Simulation summary

- tetragonal Ba1 Co2 Ge1 P1 [I4mm]: MACE-MPA-0 (machine-learned potential) second-order elastic constant C44 46.80 GPa, Poisson's ratio (Hill) 0.288, longitudinal sound velocity v_l (polycrystalline) 4.644 km s⁻¹, isotropic aggregate V_S 2.534 km s⁻¹, elastic-constant Debye temperature T_D 313.1 K
- rhombohedral Cd1 Pb4 S1 Te4 [R-3m], at p = 8 GPa: DFT-r2SCAN computed band gap E_g 0.37 eV
- monoclinic As1 Ba1 H1 [P21/m]: rSCAN mean atomic volume 26.4 Å3/atom
- Ti2Sn3S7Se3 [P3m1]: PBE0-1/3+SOC computed band gap E_g 1.88 eV
- cubic C1 Mn3 Zn1 [Pm-3m], (110) biaxial strain, ε = +2.4%: DFT-HSE06 mean atomic volume 13.9 Å3/atom
- Sc4In2AsTe [Cmmm]: DFT-PBEsol lowest q = 0 optical phonon frequency ν_opt (minus sign if imaginary) 54.99 cm-1
- tetragonal Ag2 Ge1 Hg1 S4 [I-42m], (001) biaxial strain, ε = -3%: DFT (LDA) lowest q = 0 optical phonon frequency ν_opt (minus sign if imaginary) 25.09 cm-1
- tetragonal Au1 Ca2 Sr1 [P4mm]: r²SCAN+SOC density of electronic states g(E) within roughly 0.2 eV on either side of the Fermi level 0.809 states/eV per atom, average Fermi velocity 3.736 10⁵ m/s
- Ti6SeO5 [P-62m]: DFT-r2SCAN E_f -2.24 eV per atom
- tetragonal Bi2 Sn1 Zn1 [I-42d]: r²SCAN+rVV10 density of electronic states g(E) within roughly 0.2 eV on either side of the Fermi level 0.054 states/eV per atom
- tetragonal Au1 Cd2 In1 S4 [I-42m]: DFT-r2SCAN (remark: without LO-TO splitting) highest-frequency Γ mode without LO–TO splitting 309 cm-1
- ScAuGe [F-43m], +0.8% uniaxial strain along [111]: GLLB-SC computed E_g (direct) 0.535 eV
- hexagonal Ag1 In1 Zn1 [P-6m2]: LAK density of electronic states g(E) within roughly 0.2 eV on either side of the Fermi level 0.284 states/eV per atom, average Fermi velocity 11.66 10⁵ m/s
- orthorhombic Ba1 Cd1 Pt1 Sn2 [Imm2]: DFT (LDA) density of electronic states g(E) within roughly 0.2 eV on either side of the Fermi level 0.463 states/eV per atom
- tetragonal Cu6 Ta1 V1 Zn4 [I4/mmm], at p = 10 GPa: MACE-MPA-0 (machine-learned potential) mean atomic volume 12.4 Å3/atom
- hexagonal Ca1 Si1 Zn1 [P63/mmc]: MACE-MPA-0 (machine-learned potential) lowest q = 0 optical phonon frequency ν_opt (minus sign if imaginary) 78.70 cm-1
- monoclinic Ca1 O1 S3 Y2 [Cm]: DFT-r2SCAN computed band gap E_g 2.85 eV
- trigonal Bi2 Cl1 H2 I3 [P3m1]: DFT (LDA) direction-averaged hole mass m_h (harmonic mean) 0.149 mₑ
- orthorhombic Pd2 Ta1 [Immm], (100) biaxial strain, ε = -1.5%: DFT-r2SCAN mean atomic volume 15.4 Å3/atom [experiment: unstrained Pd2 Ta1 (Immm): volume 15.36 Å³/atom (diffraction)]
- 3R-WS2, (0001) biaxial strain, ε = +1.5%: HSE12s computed band gap E_g 1.17 eV [experiment: unstrained WS2 (3R, R3m): optical gap 2.07 eV]
- tetragonal Ca1 Cu1 O2 [P4/mmm]: DFT-r2SCAN E_f -1.99 eV per atom
- tetragonal Ge1 O4 Ti1 [I-4m2]: DFT-PBEsol (remark: without LO-TO splitting) highest-frequency Γ mode without LO–TO splitting 743 cm-1
- Cd6SeSTe4 [C2]: DFT-HSE06 E_f -0.52 eV per atom
- tetragonal Cu1 Hf1 P1 Si1 [P4/nmm]: PET-OMAD-S (machine-learned potential) (remark: without LO-TO splitting) highest-frequency Γ mode without LO–TO splitting 350 cm-1
- Sr3Al2As3P [C2], -2.4% uniaxial strain along [100]: DFT-r2SCAN lowest q = 0 optical phonon frequency ν_opt (minus sign if imaginary) 57.98 cm-1
- rhombohedral Ag4 Ca1 Sb2 [R-3m]: PET-OMAD-S (machine-learned potential) G_H 16.48 GPa, E_Hill 45.36 GPa, second-order elastic constant C11 121.9 GPa, second-order elastic constant C12 58.71 GPa, second-order elastic constant C13 32.76 GPa, second-order elastic constant C33 80.71 GPa
- rhombohedral Sb2 Sn1 Te4 [R-3m]: DFT-r2SCAN computed E_g (direct) 0.419 eV
- orthorhombic La1 O2 [Immm]: PET-OMat-S (machine-learned potential) mean atomic volume 16.7 Å3/atom
- tetragonal Au1 Cu1 Pd2 [P4/mmm]: DFT-PBEsol E_f -0.09 eV per atom
- cubic Mg2Ge: DFT-PBEsol E_f -0.29 eV per atom [experiment: formation enthalpy -115.2 kJ/mol (cubic, 298 K)]
- NbWMo4 [Cmmm]: DFT (LDA) density of electronic states g(E) within roughly 0.2 eV on either side of the Fermi level 0.513 states/eV per atom
- Cs2NaIrCl6 [P-3m1]: MS-PBEl direction-averaged hole mass m_h (harmonic mean) 4.598 mₑ